Simulation summary

compound  space group  functional  atomic volume [Å^3/atom]  lab value
ditellurium pentoxide  P2_1  r2SCAN+rVV10  13.8  volume 13.85 Å³/atom (diffraction)